Computed values

| Formula | Symmetry | System | Method | Remark | Result | lab value |
|---|---|---|---|---|---|---|
| amorphous SiO2 with 4.1 OH per nm² | - | reaction O-H* + (O)2Al(OiPr)* → (O)3Al* + iPrOH (later ligand exchange; following O-H* + AlMe2(OiPr) → O-AlMe(OiPr)* + CH4 and then O-H* + O-AlMe(OiPr)* → (O)2Al(OiPr)* + CH4; the grafted Al is bonded to two O, one OH and one Si of the surface), 1.45 nm² cell | transition-state theory on r2SCAN+rVV10 | this method missed its lab check on barriers; one patch of a glass that a learned potential made; the products lie above the transition state | log₁₀ of the first-order rate constant for barrier crossing at 100 °C, in s⁻¹ 7.6; log₁₀ of the first-order rate constant for barrier crossing at 200 °C, in s⁻¹ 8.5; log₁₀ of the first-order rate constant for barrier crossing at 300 °C, in s⁻¹ 9.1; log₁₀ of the first-order rate constant for barrier crossing at 400 °C, in s⁻¹ 9.5 | - |
| Si–O bond cleavage in Si(OH)2F-OSi(OH)3 (a cluster model of SiO2) by OH⁻ in aqueous solution | - | 1 further explicit water, etchant at 1 mol/L, an alternative to the lowest path found, associative path | r2SCAN-D4/SMD//B3LYP-D4 | this method missed its lab check; with so few waters the separated reactants lie too high, so the etchant seems too reactive | Gibbs free energy barrier at 25 °C (largest rise from the reactants or any preceding minimum) 44.8 kJ/mol | - |
| aqueous [Zr(OH)5(H2O)]⁻ ion | - | geometry: distorted octahedral, multiplicity: 1 | B3LYP-D4/C-PCM with no outer waters | - | maximum harmonic frequency ω_max 3845 cm^-1 | - |
| Al1 Ru1 | No. 221 | B_i migration, exposed to B2H6 and H2 at 1 bar each, extrapolated from infinite dilution, ignoring compound formation | PBEsol + harmonic transition-state theory on rescaled r2SCAN geometries and vibrations | not checked against measurements; beyond the dilute limit, so only a formal value | log₁₀ of the permeability Φ (atoms m⁻¹ s⁻¹) at 400 °C 12.2; log₁₀ of the permeability Φ (atoms m⁻¹ s⁻¹) at 800 °C 18.4 | - |
| a-InGaZnO (In:Ga:Zn = 4:2:3) | - | In atom (bonded to 6 O; 3.86 Å from the defect) at an O vacancy holding one H (charge +1; as H on metal; the missing O was bonded to 1 In, 1 Ga and 2 Zn; nearest metals Zn at 1.8 Å, Zn at 2.1 Å, In at 2.5 Å, Ga at 2.9 Å and Zn at 3.4 Å) | r2SCAN | such values missed their lab check, which had only other elements; a learned potential made the glass | quadrupole coupling constant C_Q of ¹¹⁵In -189 MHz; electric field gradient asymmetry parameter 0.49 | - |
| parallel two-layer stack of PtSe2 on ZrS2 during interlayer slip from the AbC AbC state to the AbC BcA state | - | atomic planes listed from the bottom, A/B/C for anions, layers strained to share one in-plane unit cell | rev-vdW-DF2 | not checked against measurements; sensitive to the choice of valence shells | interlayer binding energy (in AbC AbC stacking) 20.14 meV/Å²; sliding barrier (out of AbC AbC stacking) 31.96 meV per unit cell; sliding barrier per area (out of AbC AbC stacking) 2.717 meV/Å²; sliding barrier (out of AbC BcA stacking) 6.64 meV per unit cell; peak interlayer shear stress (out of AbC AbC stacking) 555 MPa | - |
| amorphous InGaZnO4 of low density (5.53 g/cm³) | - | O atom (bonded to 2 Ga; 2.83 Å from the defect) at interstitial H (charge -1; as H on metal; nearest metals Ga at 1.5 Å, Ga at 2.5 Å, Ga at 2.6 Å, Zn at 3.2 Å and Ga at 3.4 Å) | HSE06 on r2SCAN geometries | such values missed their lab check; a learned potential made the glass; usually not the lowest form at this charge; includes a lasting rearrangement of the glass | ¹⁷O QCC (C_Q) -6.96 MHz | - |
| aqueous cleavage of the Si-O bond of SiH2(OSiH3)-OSiH3 (a cluster model of hydrogen silsesquioxane) by water (helped by H3PO4) | - | 3 additional explicit water molecules, 1 M etchant, direct pathway without an adduct, not the lowest path found | ωB97M-V/SMD//B3LYP-D4 | this method missed its lab check | Gibbs free energy barrier at 25 °C (largest rise from the reactants or any preceding minimum) 87.9 kJ/mol | - |
| Ga2O3 (amorphous) | - | Ga atom (neighbours O at 1.84, 1.92 and 1.97 Å; H at 1.52 Å; nearest metal Ga at 2.89 Å; 1.52 Å from the defect) at interstitial H (charge -1; as H on metal; nearest metals Ga at 1.5 Å, Ga at 2.3 Å, Ga at 3.0 Å, Ga at 3.4 Å and Ga at 3.5 Å) | LAK ΔSCF on r2SCAN geometries | not checked against measurements; a learned potential made the glass; usually not the lowest form at this charge; includes a lasting rearrangement of the glass; without the cell's charged background, about 0.2 eV higher per unit of positive charge | Ga 2p core-level shift (CLS) from the mean Ga binding energy in the pristine film -0.15 eV | - |
| a-InGaZnO (In:Ga:Zn = 3:1:2) | - | O atom (bonded to 2 In, 1 Ga and 1 Zn; 2.48 Å from the defect) at interstitial H (charge +1; as a hydroxyl; nearest metals Zn at 2.2 Å, Ga at 2.5 Å, In at 2.6 Å, In at 2.9 Å and In at 2.9 Å) | r2SCAN | not checked against measurements; a learned potential made the glass; without the cell's charged background, about 0.2 eV higher per unit of positive charge; with the core hole its sign may differ | initial-state oxygen 1s core-electron binding energy minus its mean value in the film without defects 0.33 eV; initial-state contribution to the O 1s binding energy shift, referenced to the same atom with no defect present 0.06 eV | - |
| O-site N in amorphous In-Zn mixed oxide ([In]:[Zn] = 1:1) | - | O site, d(O–Zn) = 1.92, 1.96, 2.04 Å and d(O–In) = 2.21 Å in the defect-free cell | r2SCAN | a learned potential made the glass; not checked against measurements, and a related check on crystals missed; a single hole may be bound too weakly; one site in one model; includes a lasting rearrangement of the glass | donor level (+/0) below E_c -0.02 eV; donor level (+/0) above E_v 0.92 eV | - |
| H transfer from CH3CH2OH* to hfac* to form Hhfac* and CH3CH2O* on the Rh(111) surface | - | Hhfac: hexafluoroacetylacetone (enol), hfac: hexafluoroacetylacetonate | r2SCAN+rVV10//rev-vdW-DF2 | the same calculation in rev-vdW-DF2 missed its lab check; a lower minimum lies just before the saddle; the slab's lower magnetic state isn't used | activation barrier with respect to the separately adsorbed reactants 0.09 eV | - |
| (0001) face of beta-Si3N4 bearing 6.0 NH2 and 6.0 NH species per square nanometre | - | F atom (in F5W; bonded to W; F-W 1.92 Å) of the adsorbed product of the step N-H* + WF6 → N-WF5* + HF, surface concentration Γ = 0.67 nm⁻² | r2SCAN ΔSCF on r2SCAN+rVV10 geometries | its lab check passed, but had no case like this; the product may have lower forms; less sure, as electrons probably drifted into a level that the hole pulls down | F 1s core-level binding energy (CLBE, from the surface's pre-adsorption vacuum level, aligned to one measured peak) 687.25 eV | - |
| second transition state in the aqueous oxidation of the Ge-Si bond of Ge(SiH3)(OH)2-SiH3 (a cluster model of SiGe) by H2O2 with F⁻ | - | 3 further explicit waters, etchant at 1 mol/L, its parts already together, multistep oxidation; at this point: Si-O forms, Ge-Si breaks and H transfer | B3LYP-D4/C-PCM | - | Ge–Si(leaving group) distance 4.028 Å; imaginary frequency magnitude 547 cm^-1 | - |
| C1 Ti1 | No. 225 | randomly distributed substitutional N on C sites, concentration 12% on the carbon sublattice, 5.8 per 100 sites overall | PBEsol | - | Fermi-level DOS per atom 0.20 states/(eV atom) | - |
| surface reaction SiH2OCH3_ads → CH3O_ads + SiH2_ads on NbSi2(10-12), Si termination | - | - | RPBE//rev-vdW-DF2 | not checked against measurements; the surface itself rearranges | ΔE_rxn (species adsorbed separately) -0.36 eV | - |
| an antiparallel bilayer of SnS2 sliding from AbC AcB to AbC BaC stacking | - | under a vertical pressure of 8 GPa, sites lettered from the bottom, anions in capitals | rev-vdW-DF2 | not checked against measurements; sensitive to the choice of valence shells | interlayer slip barrier 92.43 meV per unit cell; interlayer sliding barrier per unit area 7.897 meV/Å²; peak interlayer shear stress τ_max 1842 MPa | - |
| single gas-phase pair of neutral La and Bi atoms | - | head-on impact, CM-frame energies, lowest electronic state obtained | scalar-relativistic r2SCAN | not checked against measurements; r2SCAN's free La atom has a configuration that isn't the lowest in CCSD(T); lacks spin-orbit coupling, which matters here | r_min(E = 1 eV) 2.255 Å; r_min(E = 3 eV) 2.158 Å; r_min(E = 10 eV) 1.953 Å; r_min(E = 30 eV) 1.687 Å; r_min(E = 100 eV) 1.353 Å | - |
| wurtzite AlN with Sc on 33.3% of the cation sites | - | (0001) film at +1% biaxial strain, one quasi-random Al32Sc16N48 cell, uniform polarization reversal through the layered hexagonal structure | r2SCAN | the same calculation in r2SCAN+rVV10 missed its lab check; real films switch at far lower fields | forward-switching intrinsic E_c, from the steepest gradient of the energy–polarization path 18.9 MV/cm; intrinsic coercive field from max. dE/dP along the path, backward switching 18.8 MV/cm | - |
| C1 W1 | No. 187 | shear displacement of 1/3[2-1-10] across the (01-10) slip plane | r2SCAN | - | Burgers vector magnitude of the slip 2.913 Å | - |
| gaseous GeO2 | - | name: germanium dioxide | r2SCAN-D4//ωB97X-D3(BJ) | not checked against measurements | adiabatic ionization energy 11.70 eV; vertical electron affinity 1.20 eV; EA_adiab 2.17 eV; anion vertical detachment energy 3.01 eV | - |
| a-InGaZnO (In:Ga:Zn = 1:3:2) | - | Zn atom (bonded to 5 O at 1.97 to 2.21 Å), undefected host, quenched structure no. 7 | HSE06 on r2SCAN geometries | such values missed their lab check; a learned potential made the glass | ⁶⁷Zn C_Q 24.7 MHz | - |
| IrSi | Pnma | (201) surface, outer planes as cut: Si/Si/Ir/IrSi at depths of 0.0/0.4/0.7/0.9 Å, axes: 5.6 × 3.3 × 6.3 Å | optB88-vdW//rev-vdW-DF2 | not checked against measurements | E_vac − E_F 4.93 eV | IrSi (Pnma): work function 5.08 eV (photoemission in UHV) |
| aqueous cleavage of the Si-Cl bond of Si(SiH3)3-Cl (a cluster model of silicon after a halogen's etch) by water (helped by F⁻) | - | microsolvated by 3 additional H2O, c(etchant) = 1 mol/L, direct path without an adduct | B3LYP-D4/C-PCM | this method missed its lab check; rough, as its top isn't a saddle | Gibbs energy change at 25 °C on going from the structure at the foot of the ωB97M-V barrier to the one at its top 45.9 kJ/mol | - |
| a-InGaZnO (In:Ga:Zn = 1:4:1) | - | Ga atom (neighbours O at 1.91, 1.91, 1.94, 1.98 and 2.00 Å; nearest metal Ga at 2.91 Å; 4.72 Å from the defect) at an O vacancy (charge +1; the missing O was bonded to 3 Ga; nearest metals Ga at 1.8 Å, Ga at 2.0 Å, Ga at 2.2 Å, Ga at 3.1 Å and Zn at 3.1 Å) | r2SCAN | not checked against measurements; a learned potential made the glass; it may ionize in a larger cell; this method's Ga and In couplings were 30 to 70% too small in two measured radicals; the isotropic part lacks core polarization; this form is never the stable one in HSE06 | Fermi contact term of the ⁶⁹Ga nucleus 173 MHz; principal ⁶⁹Ga hyperfine coupling constant of smallest magnitude 169 MHz; principal ⁶⁹Ga HFCC (middle in magnitude) 170 MHz; ⁶⁹Ga hyperfine principal value (largest in magnitude) 180 MHz | - |
| O vacancy in the vicinity of the a-InGaZn4O7/a-HfO2 interface | - | 0.9 Å into the amorphous InGaZn4O7 from interface 2, total charge +2, reaction: H in the O vacancy + H on a nearby anion → the vacancy + H2 | HSE06 | one path at one site in one model; the H2 is bound to the site; an end point may not be fully relaxed; more than one step, with one saddle converged; the path dips below its start; not checked against measurements | activation barrier in the forward direction 2.27 eV | - |
| coincidence interface of Al3Sc(111) with N-terminated wurtzite AlN(000-1) | - | 4:13 lattice match, 13.9° rotation, strains of 3.2% and 3.2% in AlN | RPBE | the same calculation in r2SCAN missed its lab check; an idealized interface; a lower structure may exist; depends a little on the partner's thickness | adhesion work 2.63 J/m² | - |
| subsurface nitrogen occupying an interstitial position in Ir(111) | - | least tightly bound of 3 adsorbed N per cell (5.2 per nm²), incorporated at its most favorable site 2.15 to 4.3 Å into the slab, with the others kept on the surface | rev-vdW-DF2 | this method missed its lab check on pure metals; reference state: metastable, as a structure with two adatoms bonded lies lower | relative energy vs. surface N 2.69 eV | - |
| gaseous GaCl2(OiPr) | - | name: dichloro(isopropoxo)gallium | PBE0-D3(BJ)//ωB97X-D3(BJ) | not checked against measurements | IE_v 10.21 eV; vertical electron affinity 0.21 eV; EA_adiab 1.54 eV; anion vertical detachment energy 2.97 eV | - |
| diamond cubic Si | Fd-3m | Ge on Si's site next to interstitial C, charge +1, spin 1/2, about Cs symmetry, nucleus: Si with 1 C at 1.85 Å, 2 Si at 2.34 Å and 1 Ge at 2.50 Å, 1.85 Å from the atom with the most spin | r2SCAN on HSE06 geometries | sensitive to the k-mesh; rough, as it's sensitive to the k-mesh; the isotropic part lacks core polarization | isotropic hyperfine interaction with the ²⁹Si nucleus 29.8 MHz; silicon-29 dipolar hyperfine coupling constant (A∥ − A_iso)/2 -0.50 MHz | - |
| Sb_Ga defect in a free-standing GaTe monolayer | - | - | dielectric-dependent range-separated hybrid r2SCAN | a charge is only barely stable | charge state with the lowest formation energy at midgap E_F 0.00 e; stable charge state, max. 2 e; smallest stable q (signed) -2 e | - |
| TiSi2 | Fddd | Rh migration by the vacancy mechanism, on Ti's site, paired with a vacancy of Ti, axes a < b < c | PBEsol on r2SCAN geometries | not checked against measurements | E_b(solute–vacancy), with E_b > 0 for attraction 0.44 eV | - |